Simulation summary

formula  experiment  theory  volume [Å³/atom]
sylvite (KCl)  volume 31.15 Å³/atom (diffraction)  PBE  32.0